| Crystal | Symmetry | Case | Functional | Remark | V/N [Å^3/atom] | expt. |
|---|---|---|---|---|---|---|
| ordered GaSe₀.₂₅S₀.₇₅ | Pm, #6 | - | DFT (r2SCAN) | - | 24 | - |
| SnTiPb₂O₆ | P4/mmm, #123 | under an applied pressure of 4 GPa | PET-MAD-S 1.6+D3(BJ) (machine-learned potential) | - | 12 | - |
| MnCoSn2O6 | R3 | -3.6% biaxial strain in the (0001) plane | rigid-ion Morse (force field) | - | 11 | - |
| Ni₃PdTi₄Si₄ | Pm, #6 | - | DFT (r2SCAN) | - | 13 | - |
| Ba3HfTi2O9 | Cmmm | +2% uniaxial strain along [100] | MACE-MPA-0 (machine-learned potential) | - | 14 | - |
| L10 FePt | P4/mmm | - | PET-OMat-S (machine-learned potential) | - | 13 | volume 13.80 Å³/atom (diffraction) |
| TiSc₂BaO₆ | Imm2, #44 | - | MACE-MPA-0+D3(BJ) (machine-learned potential) | - | 13 | - |
| ditantalum silicide | I4/mcm, #140 | - | PET-OMAD-S (machine-learned potential) | - | 16 | - |
| SiGeO4 | P21/c | +0.75% biaxial strain in the (001) plane | DFT (PBE) | - | 9 | - |
| Ge3Si | Pmn21 | +0.75% uniaxial strain along [001] | DFT (LDA) | - | 21 | - |
| ordered Ta₃.₅Nb₀.₅CN | Pm, #6 | biaxially strained by -3.6% in the (010) plane | MACE-MPA-0 (machine-learned potential) | - | 13 | - |
| K2CuBiBr6 | Fm-3m | at 4 GPa | PET-MAD-S 1.6 (machine-learned potential) | - | 29 | - |
| RbBr₂I | P4/mmm, #123 | - | DFT (PBEsol) | - | 56 | - |
| PAs | R3m, #160 | - | DFT (PBEsol) | doubtful: it relaxed to a cell whose proportions differ from the given one's by over 8% | 18 | - |
| paraelectric hexagonal YMnO3 | P63/mmc | +2% biaxial strain in the (10-10) plane | DFT (PBE) | - | 13 | unstrained YMnO3 (P63cm): volume 12.49 Å³/atom (diffraction) |
| MoSSe | P-6m2 | +2.4% biaxial strain in the (0001) plane | PBE+D3(BJ) | - | 19 | - |
| rock-salt TiN | Fm-3m | - | r2SCAN+rVV10 | - | 9 | volume 9.49 Å³/atom (diffraction) |
| V₂Ti₃N₅ | R3̄m, #166 | +3% uniaxial strain parallel to [0001] | GFN1-xTB (tight binding) | - | 9 | - |
| NiPtSi₂ | Pmc2₁, #26 | biaxially strained by -2.25% in the (001) plane | PET-OMat-S (machine-learned potential) | - | 13 | - |
| SnHfS₄ | Imma, #74 | - | DFT (PBE) | - | 24 | - |
| PbMgO₂ | P4mm, #99 | - | rev-vdW-DF2 | - | 18 | - |
| cubic cesium calcium bromide | - | - | DFT (r2SCAN) | - | 37 | - |
| Zn₅MgTe₆ | R3, #146 | - | DFT (PBEsol) | - | 29 | - |
| cadmium chloride | Pnnm, #58 | - | DFT (LDA) | - | 23 | CdCl2 (R-3m): volume 24.94 Å³/atom (diffraction) |